Calculated properties

AlFeN2 (space group #33)
functional: r2SCAN, at 300 K with vibrations
r2SCAN volume at 300 K including vibrational effects: 10.96 Å³/atom

RhTiSbO6 (space group P42nm)
functional: r2SCAN
rigidity modulus: 96 GPa
Young's modulus E: 253 GPa

Zr7Mg2O16 (space group #2), (1-10) facet
functional: r2SCAN
valence band maximum below the vacuum level: 6.97 eV

Mn4Sr3BaO12 (space group #229)
functional: r2SCAN+U
rigidity modulus: 124 GPa
Young's modulus E: 304 GPa

WLiO2 (space group #15)
functional: r2SCAN+U
maximum local magnetic moment: 1.29 Bohr magnetons
μ_0M_s: 0.00 T

NaPbMgInSe4 (space group Imma)
functional: r2SCAN
formation energy from the elements: -1.00 eV atom⁻¹

CuAgBaGeTe4 (space group #144)
functional: r2SCAN
rigidity modulus: 17 GPa
Young's modulus E: 43 GPa

Ga4Co3Fe (space group #123)
functional: r2SCAN
net spin moment: 0.00 μB/atom

HfCuRbS3 (space group #63)
functional: r2SCAN+rVV10
maximum acousto-optical figure of merit n⁶p²/(ρv³) for longitudinal sound waves: 27.57 10⁻¹⁵ s³/kg
maximum Brillouin figure of merit n⁷p²/(ρv): 1057.8 10⁻⁹ m² s/kg
orientation-averaged dn/dp: 21.97 10⁻³ per GPa
max. stress optical coefficient (SOC): 15.7 per TPa

2H-tungsten disulfide, scheme: MBD-FI, parts: layers
functional: HSE06+TS
E_exf (HSE06+TS): 34.5 meV/Å²

Si8C8H3 (space group #173)
functional: r2SCAN
net spin moment: 0.00 μB/atom

SiTe2O8 (space group P2)
functional: HSE06
volume: 12.5 Å³/atom

In4HgBr5 (space group #83)
functional: r2SCAN+rVV10
volume: 29.1 Å³/atom

CuSiAsS (space group #160)
functional: r2SCANh
net spin moment: 0.00 μB/atom

AgAu3O6 (space group P1), temperature: 900, bands: hse06, carriers: electrons, doping: 19
functional: r2SCAN's bands fitted to HSE06's (with spin-orbit coupling)
E_g of the adopted band structure in HSE06 with spin-orbit interaction: 1.74 eV

ordered ZrAs0.5P0.5 (space group #194)
functional: phonons alone in PBEsol, at 300 K
electron mean free path at 300 K: 14.4 nm

AlInAg2Te4 (space group #82)
functional: HSE06
computed direct band gap: 1.52 eV

SbSiTe3 (space group #148)
functional: r2SCAN+rVV10
volume: 32.4 Å³/atom

FeCrO3 (space group Pna21)
functional: r2SCAN+U
computed direct band gap: 2.15 eV
experimental value: FeCrO3 (alloy, R-3c): band gap 1.67 eV (diffuse reflectance at room temperature)

Al2Pd2Sr (space group #129), (103) facet
functional: r2SCAN
electron work function: 3.61 eV

Fe2TiO5 (space group Cmcm)
functional: r2SCAN+U
net spin moment: 0.00 μB/atom

Ce2Ta3Nb3Se6S6 (space group P-62m), temperature: 300
functional: Boltzmann equation in r2SCAN
r2SCAN average phonon linewidth-to-frequency ratio at 300 K: 0.5 %
r2SCAN BTE coherent share of κ_lat at 300 K: 1.99 %

Bi3PbIn3Ni7Zr6Th (space group #146), temperature: 900, bands: hse06
functional: Boltzmann transport with scattering in proportion to the density of states (r2SCAN's bands fitted to HSE06's, with spin-orbit coupling)
undoped Seebeck coefficient at 900 K (scattering rate proportional to the DOS): -260 μV K⁻¹

Al5Ge3 (space group #51)
functional: r2SCAN
bulk modulus B: 79 GPa